Crystal  Symmetry  System  Functional  Remark  Result  experiment
ScNi4Sn  F-43m  compare: elements  LDA  -  volume in LDA 12.72 Å³ per atom; formation energy in LDA -0.469 eV per atom  volume = 13.67 Å³/atom (diffraction)
Ca5Te3  I4/mmm  compare: mixture  LDA  -  volume in LDA 33.83 Å³ per atom; formation energy in LDA -1.190 eV per atom; largest moment on an atom in LDA 0.00 μB  -
Ti2GaSnC  R3m  compare: mixture  LDA  -  volume in LDA 15.18 Å³ per atom; formation energy in LDA -0.647 eV per atom  -
NaCl-type ScS  -  compare: structure  LDA  -  volume in LDA 16.56 Å³ per atom; formation energy in LDA -2.104 eV per atom  volume = 17.23 Å³/atom (diffraction), formation enthalpy = -413 kJ/mol, or -2.14 eV/atom (NaCl type, 298 K)
Y6Ni23  Fm-3m  compare: mixture  LDA  -  volume in LDA 13.03 Å³ per atom; formation energy in LDA -0.341 eV per atom; largest moment on an atom in LDA 0.14 μB  -
Ni2IrPt2  R-3m  compare: mixture  LDA  -  volume in LDA 12.88 Å³ per atom; formation energy in LDA -0.014 eV per atom; largest moment on an atom in LDA 0.00 μB  -
Y5Ni10Al2  Imm2  compare: mixture  LDA  -  volume in LDA 15.27 Å³ per atom; formation energy in LDA -0.481 eV per atom  -
Ti2Fe4SnSi  P4/mmm  compare: mixture  LDA  -  volume in LDA 11.85 Å³ per atom; formation energy in LDA -0.526 eV per atom; largest moment on an atom in LDA 0.00 μB  -
BaPd  P63/mmc  compare: structure  LDA  -  volume in LDA 34.74 Å³ per atom; formation energy in LDA -0.461 eV per atom  -
BeAl4B2O10  P21/c  compare: mixture  LDA  -  volume in LDA 7.67 Å³ per atom; formation energy in LDA -3.170 eV per atom  -
Sc4Hf2Ta4SnC8  P2/m  compare: mixture  LDA  -  volume in LDA 13.55 Å³ per atom; formation energy in LDA -0.798 eV per atom; largest moment on an atom in LDA 0.00 μB  -
Ho14Si4As13  P-3m1  compare: mixture  LDA  4f levels left out  volume in LDA 21.89 Å³ per atom; formation energy in LDA -1.369 eV per atom  -
pyrochlore Lu2Ti2O7  Fd-3m  compare: structure  LDA  -  volume in LDA 10.92 Å³ per atom; formation energy in LDA -3.653 eV per atom  -
HfGe  Fm-3m  compare: mixture  LDA  -  volume in LDA 18.80 Å³ per atom; formation energy in LDA -0.673 eV per atom  -
Ti5Ta3N8  Im-3m  compare: mixture  LDA  -  volume in LDA 9.56 Å³ per atom; formation energy in LDA -1.849 eV per atom  -
MgZrNi3ZnSb3  Cm  compare: mixture  LDA  -  volume in LDA 17.45 Å³ per atom; formation energy in LDA -0.503 eV per atom  -